With DFT (PBEsol), we obtain for KF (space group Fm-3m) a volume of 18.7 Å³/atom. In the lab, it shows a volume of 19.11 Å³/atom (diffraction).

Calculations on orthorhombic ordered Ag2ZnIn0.5Ga0.5 (space group Cmmm, No. 65) (-0.75% uniaxial strain along [001]) with HSE06 hybrid DFT yield a calculated band gap of 0.00 eV.

Calculations on rhombohedral InFeB2O6 (space group R-3, No. 148) with r2SCAN meta-GGA (remark: not the ground state) yield a magnetic moment of 0.50 μB/atom.

Calculations on Rb2RuClBr5 (space group I4mm) with optB88-vdW yield a density of states within about 0.2 eV of the Fermi level of 0.627 states/eV per atom, a spin polarisation near the Fermi level of -99.68 % and a largest spin moment on one atom of 1.379 μB.

Calculations on orthorhombic HfNb2C2 (space group Immm, No. 71) with SOGGA yield a density of states within about 0.2 eV of the Fermi level of 0.302 states/eV per atom.

With r²SCAN0, we obtain for rhombohedral AgBr3 (space group R-3m, No. 166) a volume of 31.7 Å³/atom.

With LDA+U, we obtain for tetragonal GaVO4 (space group I-4, No. 82) (remark: doubtful) a hole mass (harmonic mean over directions) of 4.471 m_e.

With vdW-DF, we obtain for W3Fe (space group R-3m) (remark: doubtful: it includes the strain energy of another functional's geometry) a formation energy of 0.16 eV/atom.